Computed values

crystal  space group  theory  cell volume per atom [Å3/atom]  experiment
L12 PdAu3  Pm-3m  PET-MAD-S 1.6 (machine-learned potential)  17  -
CoAg  R-3m, no. 166  MACE-MPA-0 (machine-learned potential)  15  -
Hf2CH  R-3m, no. 166  DFT-PBEsol  12  -
WMoN  P2/m, no. 10  PET-OMat-S (machine-learned potential)  12  -
Fe2Te3Se  Pm, no. 6  DFT-PBEsol  19  -
NbFeCoSi  F-43m, no. 216  MACE-MPA-0 (machine-learned potential)  12  -
AgLiCl2  R-3m, no. 166  DFT-r2SCAN  19  -
SrPbHfTiO6  I-4, no. 82  LDA+U  13  -
SnSi3  P3m1, no. 156  MACE-MPA-0 (machine-learned potential)  24  -
Hf4Zr3Al  P-6m2, no. 187  DFT-PBEsol  21  -
Ni  -  DFT-PBE  11  volume = 10.94 Å³/atom (diffraction)
Hg4Zn4Se3STe4  Pm, no. 6  Stillinger-Weber (force field)  27  -
ScAlBr5Cl  P1  DFT-PBE  27  -
B3 AlP  -  DFT-PBEsol  20  -
Ni2Si  Pnma, no. 62  DFT-PBEsol  11  volume = 10.92 Å³/atom (diffraction)
AgPb  Pm-3m, no. 221  PET-OMat-S (machine-learned potential)  25  -